First-principles data

PBEsol gives dititanium nitride (Ti₂N) [R3̄m, no. 166] an average volume per atom of 12 Å³/atom. When Ti2N (I41/amd) is measured, the volume is 12.58 Å³/atom (diffraction).
HSE06 gives Pb₂Cd₄Se₃STe₂ [C2, no. 5] an average volume per atom of 34 Å³/atom.
r2SCAN+rVV10 predicts that NiTaSi [C2/m, no. 12] has an average volume per atom of 13 Å³/atom.
r²SCAN predicts that TaLaCa₂O₆ [R3̄, no. 148] (at 10 GPa) has an average volume per atom of 14 Å³/atom.
PBEsol predicts that TaNb2Cr2Mo [Cmmm] (-1.2% biaxial strain in the (010) plane) has an average volume per atom of 15 Å³/atom.
WC predicts that Cu₅Ag [P4/mmm, no. 123] (-1.5% uniaxial strain along [110]) has an average volume per atom of 12 Å³/atom.
HSE06 predicts that BaFr₂Cl₄ [I4/mmm, no. 139] has an average volume per atom of 46 Å³/atom.
PBEsol predicts that Ga₆PtNiCo₄ [I4/mmm, no. 139] has an average volume per atom of 12 Å³/atom.
r2SCAN-L predicts that D022 tantalum trialuminide has an average volume per atom of 16 Å³/atom. As measured, TaAl3 (I4/mmm) has a volume of 15.75 Å³/atom (293 K, diffraction).
LDA predicts that ZnIr₂Hf [Fm3̄m, no. 225] has an average volume per atom of 15 Å³/atom.
PBEsol gives Zn₂Pt₆V₃Nb [I4mm, no. 107] an average volume per atom of 14 Å³/atom.
LDA gives Ca2AuMg [P4/mmm] an average volume per atom of 24 Å³/atom.
AM05 gives Ag2TeI4 [I4/m] (+1.6% biaxial strain in the (100) plane) an average volume per atom of 42 Å³/atom.
PBEsol predicts that AlNbZrC [P6₃mc, no. 186] has an average volume per atom of 16 Å³/atom.
PBEsol gives La3Ge [I4/mmm] an average volume per atom of 28 Å³/atom.
r2SCAN+rVV10 predicts that MnSrCs₂I₆ [Fm3̄m, no. 225] has an average volume per atom of 44 Å³/atom.
HSE06 gives Cs2Li2SeTe [P4mm] an average volume per atom of 32 Å³/atom.
rigid-ion Morse (force field) predicts that monocalcium aluminate (CaAl₂O₄) [P2₁/m, no. 11] (+1.6% biaxial strain in the (001) plane) has an average volume per atom of 10 Å³/atom. Experimentally, unstrained CaAl2O4 (P21/c) has a volume of 12.76 Å³/atom (diffraction).
HSE06 gives CdCaK₂Sb₂ [P4̄m2, no. 115] (+1.2% uniaxial strain along [100]) an average volume per atom of 35 Å³/atom.
mBEEF gives YLi₂NaP₂ [P3̄m1, no. 164] an average volume per atom of 17 Å³/atom.
HISS gives CuZrHf₂N [P4/mmm, no. 123] an average volume per atom of 17 Å³/atom.
r²SCAN predicts that face-centered cubic platinum (+3% uniaxial strain along [111]) has an average volume per atom of 15 Å³/atom. Experimentally, unstrained Pt (Fm-3m) has a volume of 15.08 Å³/atom (diffraction).
HISS gives Au₂Pt₂Mo [P3̄m1, no. 164] an average volume per atom of 16 Å³/atom.
PBEsol predicts that SnGe [Pmma] has an average volume per atom of 29 Å³/atom.